Computed values

compound & symmetry & case & functional & remark & result & measured \\
\hline
RhFeO₃ & R3̄ & - & r2SCAN+U & - & effective mass of electrons 4.85 m₀ & - \\
Na3PO4 & I-42m & - & r²SCAN & - & crystal density 2.69 g/cm3; decomposition energy (negative if stable) 47 meV/atom; atomisation energy per atom 4.57 eV per atom & Na3PO4 (P-421c): cohesive energy = 3550.7 kJ/mol (enthalpy of atomisation at 298 K) \\
beta-GaO(OH) & Pmn21 & - & r²SCAN & - & V/N 8 Å^3/atom & GaO(OH) (Pnma): volume = 8.22 Å³/atom (293 K, diffraction) \\
La2AcTl & P42/mmc & - & r2SCAN+rVV10 & - & V/N 34 Å^3/atom & - \\
Cd₃SrO₄ & Cmmm & - & r2SCAN with independent particles and r2SCAN's gap, where absorption reaches 1 per μm & - & photon energy at α = 1 × 10⁴ cm⁻¹ 1.48 eV & - \\
ZrIn₂Cl₆ & Fm3̄m & gap: HSE06, wavelength: 589, thickness: 500 & r2SCAN+rVV10 with independent particles and HSE06's gap, at 589 nm & - & index of refraction at 589 nm 2.16; birefringence (λ = 589 nm) 0.000 & - \\
Li3Pd2 & R-3m & - & GGA-PBEsol & - & electrical resistivity due to phonon scattering at room temperature along the least resistive direction 2.58 μΩ-cm; resistivity anisotropy ρ_max/ρ_min 6.68; Ziman resistivity ρ_e-ph at T = 77 K 0.46 μΩ-cm; phonon-limited TCR at room temperature 0.393 % per K; electron momentum relaxation time at room temperature (Drude model) 38.8 fs; unscreened plasma energy ħω_p calculated with the PBEsol functional 5.91 eV & - \\
NaH₃SSe & C2/m & - & r2SCAN+rVV10 & - & effective mass of electrons 0.44 m₀ & - \\
RuZrNaH₆ & F4̄3m & - & r²SCAN & - & crystal density 4.76 g/cm3; decomposition energy (negative if stable) 50 meV/atom; atomisation energy per atom 3.33 eV per atom; DOS(E_F) 0.40 per eV per atom & - \\
LaTlSiS₄ & P2₁ & - & r²SCAN & - & crystal density 4.50 g/cm3; decomposition energy (negative if stable) -27 meV/atom; atomisation energy per atom 4.64 eV per atom & - \\
Ti₂CuSe₄ & C2/m & - & r2SCAN+rVV10 & the magnetic order is undecided & total magnetic moment per atom 0.1 μ_B/atom & - \\
Pt₅PaSi & P4/mmm & - & GGA-PBEsol & - & crystal density 17.62 g/cm3; DOS(E_F) 0.54 per eV per atom & - \\